First-principles data

Within rev-vdW-DF2, Cr4OS3I4 (Pmm2, No. 25) is found to have a net spin moment of 1.00 μB per atom.
Within DFT-PBEsol, RbV2O5 (Pmmn, No. 59) is found to have a theoretical density of 3.611 g/cm3, a mean nearest-neighbour distance of 1.870 angstrom, a lattice parameter a of 3.659 angstrom, a cell length b of 11.07 angstrom, a cell length c of 6.073 angstrom and an average Rb-site bond length (8 nearest neighbors) of 2.948 angstrom.
Hg5Se4Te (I-4m2) (-3% uniaxial strain along [001]) was studied in DFT (LDA), where its calculated E_gap equals 0.00 eV.
Within PBE+U, SrSc2NiO5 (I4/mcm, No. 140) is found to have a max. atomic spin moment ms of 1.690 Bohr magnetons.
HfSi2N4 (Cc) was studied in DFT-PBEsol, where its V/N equals 10.7 Å³ per atom.
Within DFT-r2SCAN, iron thiogallate (P-42m, No. 111) (remark: not the ground state) is found to have a net spin moment of 0.57 μB per atom.
Within DFT (LDA), Ta2VN3 (R32) is found to have a V/N of 9.8 Å³ per atom.
Within PBE+D3(BJ), matlockite-type BaFI (P4/nmm) (remark: doubtful) is found to have a hole effective mass mh* harmonically averaged over directions of 0.919 m0.
Within DFT-r2SCAN, NbMoCN (P3m1, No. 156) is found to have a N(E) within ~0.2 eV of EF of 0.294 states/eV per atom.
Within DFT (LDA), fluorite-type cobalt disilicide is found to have a lowest zone-center optical phonon frequency (negative if imaginary) of 345.5 cm⁻¹.
antiperovskite Ti3TlC was studied in DFT-PBE, where its V/N equals 15.5 Å³ per atom.
LiCuS (F-43m, No. 216) was studied in PBEsol+D3(BJ) (remark: without LO-TO splitting), where its highest Γ-point phonon frequency equals 428 cm⁻¹.
CuMnPO4 (Cmcm, No. 63) was studied in PBE+U, where its ΔEf equals -2.10 eV/atom.
GaAl3N4 (P3m1, No. 156) (+1.6% uniaxial strain along [0001]) was studied in DFT-PBEsol, where its V/N equals 11.0 Å³ per atom.
Within HSE06@PBE, WMoS3Se (P3m1) (-1.5% biaxial strain in the (0001) plane) is found to have a calculated E_gap of 1.24 eV.
Within PBEsol+SOC, rocksalt vanadium(III) nitride (Fm-3m, No. 225) is found to have a calculated E_gap of 0.00 eV. In experiments on it, the band gap is 0 eV (NaCl type, a metal, no gap).
Within rVV10, VReSTe3 (P3m1, No. 156) (at 4 GPa) is found to have a N(E) within ~0.2 eV of EF of 0.858 states/eV per atom.
η-AuSn4 (Ccce, No. 68) (+1% biaxial strain in the (001) plane) was studied in DFT-r2SCAN, where its lattice parameter a equals 6.557 angstrom, its cell length b equals 12.16 angstrom, its cell length c equals 6.475 angstrom, its theoretical density equals 8.644 g/cm3, its mean nearest-neighbour distance equals 2.901 angstrom and its minimum first-shell coordination distance d_min of Sn equals 2.901 angstrom. As measured, AuSn4 (Ccce) has a = 6.547, b = 11.757, c = 6.496 Å (X-ray diffraction, on the paper's own axes). As measured, unstrained AuSn4 (η, PtSn4 type, Aea2) has a density of 9.2 g/cm³.
Within PET-OMat-S (machine-learned potential), Zn4S2TeSe (P-4m2, No. 115) is found to have a second-order elastic constant C44 of 35.57 GPa.
Within DFT-r2SCAN, WRuO4 (Cmmm) (-3% biaxial strain in the (010) plane) is found to have a N(E) within ~0.2 eV of EF of 0.382 states/eV per atom.
Pt4Bi7Sb (R3, No. 146) was studied in PET-OMat-S (machine-learned potential) (remark: without LO-TO splitting), where its highest Γ-point phonon frequency equals 145 cm⁻¹.
Within DFT-PBE, Hf2ZrTiO8 (Pmm2, No. 25) (at 10 GPa) is found to have a calculated direct gap Eg,dir of 2.350 eV.
LuAuSn (P63mc, No. 186) (at 4.5 GPa) was studied in MACE-MPA-0 (machine-learned potential), where its V/N equals 21.7 Å³ per atom. Experiment gives LuAuSn (F-43m) at ambient pressure a volume of 23.58 Å³/atom (diffraction).
Within DFT-r2SCAN, Be2InN2Cl (P-6m2, No. 187) (remark: doubtful) is found to have a hole effective mass mh* harmonically averaged over directions of 0.874 m0.
Within DFT (LDA), PtTa2P3F3 (Cm) (remark: doubtful: it includes the strain energy of another functional's geometry) is found to have a ΔEf of -1.32 eV/atom.
SnSiO4 (P21/c, No. 14) was studied in DFT-PBE, where its calculated direct gap Eg,dir equals 2.166 eV.
HfZrN2F2 (P-4m2) was studied in revPBE, where its calculated E_gap equals 3.33 eV.
SnSi5C4Ge2 (P3m1, No. 156) was studied in DFT-r2SCAN, where its ΔEf equals 0.31 eV/atom.
Within DFT-PBEsol, NiCu5 (P-3m1, No. 164) is found to have a lattice parameter a of 2.507 angstrom, a cell length c of 12.28 angstrom, a theoretical density of 9.348 g/cm3 and a mean nearest-neighbour distance of 2.493 angstrom.
HfZr2N3 (P-3m1, No. 164) was studied in PET-MAD-S 1.6 (machine-learned potential), where its Voigt–Reuss–Hill shear modulus equals 131.2 GPa, its Young's modulus E in the Hill approximation equals 326.1 GPa, its second-order elastic constant C11 equals 376.5 GPa, its second-order elastic constant C12 equals 111.0 GPa, its second-order elastic constant C13 equals 147.8 GPa and its second-order elastic constant C33 equals 338.6 GPa.
Within PET-OMat-S (machine-learned potential), CuAu-ordered GaAlAs2 (+2% biaxial strain in the (001) plane, other dimensions held) (remark: without LO-TO splitting) is found to have a highest Γ-point phonon frequency of 342 cm⁻¹.
Within DFT-PBE, an atomically thin sheet of WMoS4 (-0.5% biaxial strain in its plane) is found to have a valence band maximum below the vacuum level of 5.81 eV.